MnPSe$_3$ (R$\bar{3}$); HSE06+D3 (remark: D3 may have made this false); Mn spin moment: 4.46 μB [experiment: ordered moment 4.67 μB (for Mn, give or take 0.15, at 15 K, by neutron total scattering, on a powder)]
defect chalcopyrite In$_2$CdTe$_4$ (I$\bar{4}$), on the r2SCAN+rVV10 structure; r²SCAN+rVV10's gap plus its shift to 300 K, by r²SCAN's harmonic phonons, and in part a learned potential's expansion of a structure that it relaxed and DFT didn't; calculated E$_g$: 1.14 eV [experiment: band gap 1.15 eV (293 K, indirect, unpolarized, optical absorption)]
Co4Nb2O9 (P-3c1); B3LYP; Co spin moment: 2.60 μB [experiment: ordered moment 3 μB (for Co, approximate, neutron diffraction)]
yttrium iron garnet (Fe$_5$Y$_3$O$_{12}$); r²SCAN+D3; total magnetic moment per atom: 0.25 Bohr magnetons per atom [experiment: saturation moment per atom 0.251 μB (garnet)]
MgCs$_2$Ge$_3$Se$_8$ (P2$_1$2$_1$2$_1$), on the r2SCAN+rVV10 structure; PBEsol-1/2; calculated E$_g$ (direct): 2.20 eV [experiment: band gap 2.04 eV (orthorhombic)]
Ti$_3$SiC$_2$ (P6$_3$/mmc); revPBE+D3; shear modulus (isotropic average): 161 GPa; Young's modulus of a randomly oriented polycrystal: 383 GPa; Poisson's ratio of a randomly oriented polycrystal: 0.190; elastic stiffness coefficient c$_{11}$: 399 GPa; elastic stiffness coefficient c$_{12}$: 93.3 GPa; elastic stiffness coefficient c$_{13}$: 118 GPa [experiment: shear modulus 133 GPa, Young's modulus 310 GPa (ceramic), Poisson's ratio 0.2 (298 K)]
Sr$_4$V$_2$O$_{21}$Se$_6$ (Fdd2); PBE; ΔH$_f$: -1.78 eV/atom
delta-Ni$_2$Si; r²SCAN; bulk modulus K: 215 GPa [experiment: bulk modulus 147 GPa (orthorhombic Pbnm, x-ray diffraction)]
Sn$_2$RbBr$_5$ (I4/mcm), on the r2SCAN+rVV10 structure; G0W0 from HSE06; calculated E$_g$ (direct): 4.34 eV [experiment: optical gap 3.2 eV (powder, optical spectroscopy)]
hexagonal Na3Sb (P63/mmc); r²SCAN-L; cell parameter a: 5.294 Å; cell parameter along the c axis: 9.409 Å [experiment: a = 5.366 Å]
SnTi$_2$C MAX phase (P6$_3$/mmc); BEEF-vdW; ΔH$_f$: -0.69 eV/atom
BiRbGeS$_4$ (P2$_1$/c); HSEsol; cell parameter a: 6.569 Å; b lattice parameter: 6.791 Å; cell parameter along the c axis: 17.862 Å; β: 107.82 degrees
orthorhombic GaLaO$_3$ (Pnma); revPBE; elastic stiffness coefficient c$_{33}$: 267 GPa; elastic stiffness coefficient c$_{44}$: 82.8 GPa; elastic stiffness coefficient c$_{66}$: 92.8 GPa
PbCrO4 (P21/c); PBE+D3 (remark: D3 may have made this false); shear modulus (isotropic average): 19.6 GPa; Young's modulus of a randomly oriented polycrystal: 50.9 GPa; Poisson's ratio of a randomly oriented polycrystal: 0.300; elastic stiffness coefficient c$_{11}$: 91.3 GPa; elastic stiffness coefficient c$_{12}$: 14.7 GPa; elastic stiffness coefficient c$_{13}$: 27.9 GPa
RbH$_2$PO$_4$ (I$\bar{4}$2d); r²SCAN+rVV10; cohesive energy: 4.54 eV/atom
skutterudite CoAs$_3$; optB86b-vdW; elastic stiffness coefficient c$_{33}$: 255 GPa; elastic stiffness coefficient c$_{44}$: 79.2 GPa; elastic stiffness coefficient c$_{66}$: 79.2 GPa
W$_2$YbLiO$_8$ (P2/c); B3LYP; calculated E$_g$: 4.05 eV
Cr2SiO4 (Fddd); PBE+U; Cr spin moment: 3.04 μB
Li$_2$SiO$_3$ (Cmc2$_1$); PBE+D3; cell volume per atom: 9.7 A^3/atom [experiment: volume 9.83 Å³/atom (298 K, diffraction)]
NiTa$_2$S$_5$ (Cmcm); r²SCAN0; cell volume per atom: 20.7 A^3/atom
PbTlI$_3$ (Cmcm); r²SCAN; cell volume per atom: 42.3 A^3/atom [experiment: volume 40.81 Å³/atom (diffraction)]
Mn$_2$BiO$_5$ (Pbam); HSEsol; calculated E$_g$ (direct): 2.90 eV [experiment: band gap 1.2 eV (approximate value)]
211 MAX phase AlTi$_2$C; HSE06+D3 (remark: without LO-TO splitting); ω$_{max}$(Γ): 698 1/cm
cubic SrF$_2$ (Fm$\bar{3}$m), on the r2SCAN structure; CAM-B3LYP; calculated E$_g$: 12.14 eV
Lu$_7$CsSe$_{11}$ (Cmce), on the r2SCAN+rVV10 structure; B3LYP; calculated E$_g$ (direct): 2.81 eV
Cd2SiO4 (Fddd); r²SCAN0; shear modulus (isotropic average): 49.3 GPa; Young's modulus of a randomly oriented polycrystal: 132 GPa; Poisson's ratio of a randomly oriented polycrystal: 0.340; elastic stiffness coefficient c$_{11}$: 207 GPa; elastic stiffness coefficient c$_{12}$: 71.3 GPa; elastic stiffness coefficient c$_{13}$: 144 GPa
tetragonal GaAgS$_2$, on the r2SCAN structure; LC-ωPBE; calculated E$_g$ (direct): 7.17 eV [experiment: band gap 2.62 eV (298 K)]
rock-salt SrSe (Fm-3m); B3LYP; bulk modulus K: 41 GPa [experiment: bulk modulus 45 GPa]
tetragonal WSrO$_4$; revTPSS; cell volume per atom: 14.8 A^3/atom
Ir$_3$La (R$\bar{3}$m); LDA; total magnetic moment per atom: 0.00 Bohr magnetons per atom
stibnite-type Bi$_2$S$_3$; vdW-DF-cx; shear modulus (isotropic average): 22.6 GPa; Young's modulus of a randomly oriented polycrystal: 57.3 GPa; Poisson's ratio of a randomly oriented polycrystal: 0.269; elastic stiffness coefficient c$_{11}$: 55.5 GPa; elastic stiffness coefficient c$_{12}$: 27.3 GPa; elastic stiffness coefficient c$_{13}$: 22.7 GPa [experiment: Young's modulus 41.5 GPa]
Ta$_2$CoO$_6$ (P4$_2$/mnm); r²SCAN, corrected for spin-orbit coupling; ΔH$_f$: -2.69 eV/atom